Simulation summary

GGA-PBEsol gives ZnPt3 (space group I4/mmm) a volume of 15 Å³ per atom. Experiment gives ZnPt3 (Pm-3m) a volume of 14.75 Å³/atom (diffraction).
mBEEF gives WC-type NbN (space group P-6m2) a volume of 11 Å³ per atom. Measurements on it find a volume of 10.44 Å³/atom (diffraction).